HoAu3 [Pmmn] by PET-OMat (a learned potential that was trained on PBE), at its own relaxed structure and not DFT's -> atomic volume 19.9 A^3/atom; vs observed: volume = 19.13 Å³/atom (diffraction)
zinc blende CuBr by revTPSS -> atomic volume 22.6 A^3/atom; vs observed: volume = 23.03 Å³/atom (diffraction)
orthorhombic EuBiW2O9 [No. 62] by DFT (LDA) -> calculated E_g 0.00 eV
monoclinic CsH2PO4 [No. 11] by rVV10 -> calculated E_g 4.96 eV
hexagonal Mn3Sn [No. 194] by r2SCAN+D3 -> atomic volume 16.3 A^3/atom; vs observed: volume = 15.77 Å³/atom (diffraction)
Ni3Ti-type HfPd3 by AM05 -> atomic volume 15.4 A^3/atom; vs observed: volume = 15.57 Å³/atom (diffraction)
rock salt CsF [No. 225] by r2SCANh -> calculated E_g (direct) 7.15 eV
green phase BaTm2CuO5 by hybrid DFT (HSE06) (remark: of the electrons alone, at long wavelengths) -> optical index n 2.04, n_max − n_min 0.0529
orthorhombic InI [No. 63], r2SCAN+rVV10 optimized structure by diffusion Monte Carlo -> energy of cohesion 2.45 eV atom⁻¹; vs observed: cohesive energy = 2.35 eV per atom
tetragonal Ba2TbNbO6 [No. 87] by r2SCAN+D4 -> low-frequency dielectric constant 41.9; vs observed: Ba(Tb0.5Nb0.5)O3 (alloy): static permittivity = 39 (ceramic, microwave frequency)
BeAl2O4 [Pnma] by PBE0 -> calculated E_g 9.13 eV; vs observed: band gap = 9.0 eV (chrysoberyl, single crystal)
sursassite Mn2Al3Si3O11(OH)3 by revPBE -> calculated E_g 2.83 eV
diamond cubic Sn by r2SCANh (remark: the same as without the splitting, since it has no polar mode) -> ω_max(Γ) with LO-TO splitting 195 cm-1; vs observed: zone-centre LO phonon = 6 THz (α, 90 K, inelastic neutron scattering)
orthorhombic PbHfO3 [No. 55] by r2SCAN0 -> low-frequency dielectric constant 94.3; vs observed: static permittivity = 120 (powder, dielectric measurement at room temperature)
rock-salt YbS [Fm-3m] by DFT (LDA) -> bulk modulus B_0 80 GPa; vs observed: bulk modulus = 72 GPa (298 K)
hexagonal Cs3As [No. 185] by DFT (r2SCAN) -> energy of cohesion 1.65 eV atom⁻¹